| Formula | Symmetry | Case | lab value | Method | Remark | Bulk modulus [GPa] |
|---|---|---|---|---|---|---|
| W3Ag2Ni | P4/mmm | on the lattice of W3Ir2Ni | - | HSE03 | - | 300 |
| InAs | P63/mmc | - | InAs (F-43m): bulk modulus 57.2 GPa | MACE-MPA-0 (machine-learned potential) | - | 58 |
| Sn2PtLa | P21/m | - | - | SevenNet-0 (machine-learned potential) | - | 73 |
| C4H6O2Te2 | P-1 | - | - | rVV10 | - | 12 |
| SnMn3 | Pm-3m | - | SnMn3 (hexagonal kagome, antiferromagnetic, P63/mmc): bulk modulus 64.5 GPa (single crystal, 300 K, resonant ultrasound spectroscopy) | PET-OMat-S (machine-learned potential) | not the ground state | 208 |
| MgZr2N | Cmcm | - | - | r²SCAN | - | 107 |
| GaCoMoC | P63mc | - | - | PBEsol | - | 209 |
| Pd4NbTi | C2/m | on the lattice of TiVPd4 | - | PBEsol | - | 258 |
| PdAu2Co | P4/mmm | - | - | PBEsol | - | 191 |
| CoV5 | Cmmm | - | - | PET-OMat-S (machine-learned potential) | - | 189 |
| Sb2RuTiO6 | C2/m | - | - | MACE-MPA-0 (machine-learned potential) | - | 115 |
| Pt3V2 | Cmcm | on the lattice of V2Ni3 | - | r²SCAN | - | 661 |
| IrW5 | Cmmm | - | - | SevenNet-l3i5 (machine-learned potential) | - | 312 |
| Sc3LuLi4Te8 | C2/m | - | - | PBEsol | - | 48 |
| AgGe2As3 | Imm2 | - | - | PET-OMat-S (machine-learned potential) | - | 54 |
| ilmenite-type calcium metastannate | - | - | CaSnO3 (Pnma): bulk modulus 167.2 GPa (powder, ultrasonic interferometry) | MACE-MPA-0 (machine-learned potential) | - | 122 |
| NiLaO6Br | P312 | on the lattice of LaNiO6I | - | CHGNet 0.3.0 (machine-learned potential) | - | 80 |
| Al2GeSe | I-42d | at 4 GPa | - | r²SCAN | - | 80 |
| TiZrAs2Se2 | C2/c | - | - | PET-OMAD-S (machine-learned potential) | - | 94 |
| AlNb3N | Cmcm | - | - | PET-MAD-S 1.6 (machine-learned potential) | - | 186 |
| Cu8Ta | I4/mmm | - | - | SevenNet-0 (machine-learned potential) | - | 132 |
| Hf2ZrCo3 | P4/mmm | - | - | MACE-MPA-0 (machine-learned potential) | - | 136 |
| Pd2SnTe3Se3 | P3m1 | - | - | MACE-MPA-0 (machine-learned potential) | - | 30 |
| CdAg2SiSe4 | Pmn21 | - | - | MACE-MPA-0+D3(BJ) (machine-learned potential) | - | 49 |